Computed values

compound & space group & case & method & remark & result & experiment \\
\hline
CaC2As2 & P-1 & - & r2SCAN meta-GGA & - & density 3.96 g/cm³; energy above competing phases 72 meV/atom; cohesive energy 5.07 eV/atom; states at Fermi level 0.12 per eV per atom & - \\
B4C & Cm & (001) surface & r2SCAN meta-GGA & may be polar & surface energy 2.90 J/m2 & - \\
GaRuO3 & P-1 & - & r2SCAN meta-GGA & - & formation energy -1.44 eV/atom & - \\
SrCoO2F & P21/m & - & r2SCAN+U & - & largest atomic moment 2.69 μB; magnetisation 0.00 T & - \\
GaMn$_3$ & Pm$\bar{3}$m & - & r2SCAN meta-GGA & the magnetic order is undecided & magnetic moment 0.00 μB/atom & GaMn3 (D022, I4/mmm): saturation moment per atom = 0.26 μB \\
Mn$_3$GeN & Cmcm & - & r2SCAN meta-GGA & - & formation energy -0.40 eV/atom & - \\
Sn$_2$Ga$_2$O$_3$ & P1 & - & r2SCAN+rVV10 & - & magnetic moment 0.00 μB/atom & - \\
palladium ditelluride & Pa$\bar{3}$ & - & r2SCAN meta-GGA & - & bulk modulus 77 GPa & PdTe2 (trigonal CdI2 type, P-3m1): bulk modulus = 102 GPa (high-pressure X-ray diffraction) \\
CaMn(PO$_4$)$_2$(101) & #12 & - & r2SCAN+U & perhaps lowered by a distortion & surface energy 0.76 J/m2 & - \\
CrAl$_3$O$_6$ & R$\bar{3}$ & - & r2SCAN+U & - & density 4.32 g/cm³; energy above competing phases 9 meV/atom & - \\
FeNa$_2$N$_2$ & Ibam & double counting: following, bands: r2scan, kelvin: 600 & r2SCAN+DMFT at 600 K & - & magnetic ions' share of the states at the poorer edge of the gap by DMFT, taken as 0 if there is no gap or a wide band sets it 0.00 % & - \\
Be$_6$SiC$_4$ & P$\bar{4}$m2 & - & r2SCAN meta-GGA & - & volume 7.4 Å³/atom & - \\
Zr$_5$CaC$_3$ & C2/m & - & r2SCAN meta-GGA & - & volume 18.3 Å³/atom & - \\
HoRuB2 & Pnma & - & r2SCAN meta-GGA & - & density 9.76 g/cm³; energy above competing phases -9 meV/atom; states at Fermi level 0.61 per eV per atom & - \\
V$_3$Al$_2$GaO$_{12}$ & C2 & - & HSE06 hybrid DFT & - & magnetic moment 0.00 μB/atom & - \\
phosphorus oxynitride & Pnma & - & r2SCAN meta-GGA & - & density 3.84 g/cm³; cohesive energy 4.63 eV/atom & - \\
Al$_4$Ge$_3$ & P$\bar{4}$m2 & - & r2SCAN meta-GGA & - & volume 19.1 Å³/atom & - \\
MnLiTe$_2$ & Pbcn & - & r2SCAN meta-GGA & - & volume 23.5 Å³/atom & - \\
TaCrScO$_7$ & P$\bar{1}$ & - & r2SCAN+rVV10 & - & formation energy -2.78 eV/atom & - \\
SnGa$_2$MgO$_6$ & Pna2$_1$ & - & r2SCAN meta-GGA & - & computed least direct gap 2.94 eV & - \\
(1 3 0) BiCdNa$_2$KO surface & Cmcm & - & r2SCAN+rVV10 & - & surface energy 0.39 J/m2 & - \\
Si$_3$As$_2$S$_3$ & P1 & - & r2SCAN+rVV10 & - & magnetic moment 0.00 μB/atom & - \\
Fr4MnCl6 & R-3c & - & r2SCAN+U+rVV10 & the magnetic order is undecided & largest atomic moment 4.54 μB; magnetisation 0.00 T; lead of parallel spins over the best other order 0.0 meV per magnetic atom & - \\
Rh$_2$Ru$_2$Cr & I4/mmm & - & r2SCAN meta-GGA & - & volume 13.5 Å³/atom & - \\